Calculated properties

Q: What does DFT-PBEsol give for magnesium orthotellurate (space group R-3, #148)?
A: The volume is 11 Å³ per atom.

Q: What does DFT-PBEsol give for Sc2In2YN5 (space group Imm2, #44)?
A: The volume is 12 Å³ per atom.

Task: estimate the PET-OMat-S (machine-learned potential) result for layered hexagonal aluminium nitride.
Answer: volume 10 Å³ per atom
When AlN (P63mc) is measured, the volume is 10.43 Å³/atom (diffraction).

Q: What does optB88-vdW give for Na5Cl4Br (space group R-3m, #166) (-2.25% biaxial strain in the (0001) plane)?
A: The volume is 22 Å³ per atom.

Task: estimate the MACE-MPA-0 (machine-learned potential) result for cadmium metavanadate (space group Fm-3m, #225) (at 15 GPa).
Answer: volume 11 Å³ per atom
In the lab, CdV2O6 (C2/m) at ambient pressure shows a volume of 12.01 Å³/atom (diffraction).

Task: estimate the DFT-PBE result for ZrNbSiN (space group R3m, #160).
Answer: volume 15 Å³ per atom

Q: What does DFT-PBE give for Al3NPAs (space group P3m1, #156) (-2.4% biaxial strain in the (0001) plane)?
A: The volume is 17 Å³ per atom.

Q: What does PET-OMat-S (machine-learned potential) give for CaMnBi2 (space group P4/nmm, #129) (-2% biaxial strain in the (110) plane)?
A: The volume is 27 Å³ per atom.
Experiment gives unstrained CaMnBi2 (P4/nmm) a volume of 28.05 Å³/atom (diffraction).